Simulation summary

TlMnTe₂ (I-4m2)
functional: r2SCAN meta-GGA
volume per atom: 32.3 Å³/atom

ThFe₂B₆ (Immm)
functional: r2SCAN meta-GGA
volume per atom: 9.3 Å³/atom

Cs₂NaGaP₂ (Ibam)
functional: r2SCAN+rVV10
volume per atom: 28.6 Å³/atom

HgCl2 (R-3m)
functional: r2SCAN+rVV10
volume per atom: 25.4 Å³/atom
experimental value: HgCl2 (Pnma): volume 27.37 Å³/atom (diffraction)

NbSeF₃ (R3m)
functional: r2SCAN+D4
volume per atom: 23.4 Å³/atom

tetragonal CsAuBr₃ perovskite (I4/mmm)
functional: r2SCAN+rVV10
volume per atom: 33.2 Å³/atom

YMgPdSn (F-43m)
functional: r2SCAN meta-GGA
volume per atom: 21.4 Å³/atom

MoO3·H2O (Cc)
functional: r2SCAN+D4
volume per atom: 10.3 Å³/atom